- rock-salt InSb: DFT (LDA) average volume per atom 26.8 Å3/atom [measured: InSb (F-43m): volume 33.98 Å³/atom (diffraction)]
- InSc₃Te₆Tl₂ in C2/m: DFT (r2SCAN) average volume per atom 31.6 Å3/atom
- InGa5As6 in P-4m2: DFT (PBEsol) average volume per atom 23.5 Å3/atom
- Fr3ScF6 in I4/m: hybrid DFT (HSE06) computed band gap 7.67 eV
- Ti₂W in P3̄m1: rev-vdW-DF2 average volume per atom 16.2 Å3/atom
- YCr2GeSi in I4mm: HSE12s (remark: not the ground state) N(E) within ~0.2 eV of E_F 0.324 states/eV per atom, spin polarisation near the Fermi level 18.65 %, maximum local spin moment 3.619 Bohr magnetons
- AsIn₄PSb₂ in I4̄: hybrid DFT (HSE06) computed band gap 0.49 eV
- Ag3Co in I4/mmm: DFT (LDA) (remark: not the ground state) average volume per atom 14.6 Å3/atom
- ordered Ge₀.₂₅Si₀.₇₅ in R3̄, +1% strain applied along the [0001] axis: PET-OMAD-S (machine-learned potential) strain energy 0.484 meV atom⁻¹, longitudinal stress in uniaxial tension (+) or compression (−) 0.851 GPa
- S₂SeSn₂TeZn₂ in Pm: rVV10 orientationally averaged effective hole mass (harmonic average) 0.238 m₀
- BeCN₂ in I4̄m2, -1% strain applied along the [001] axis: hybrid DFT (HSE06) computed band gap 5.06 eV
- Bi2SSe2 in R-3m: optB86b-vdW (remark: without LO-TO splitting) top zone-centre optical mode 215 cm⁻¹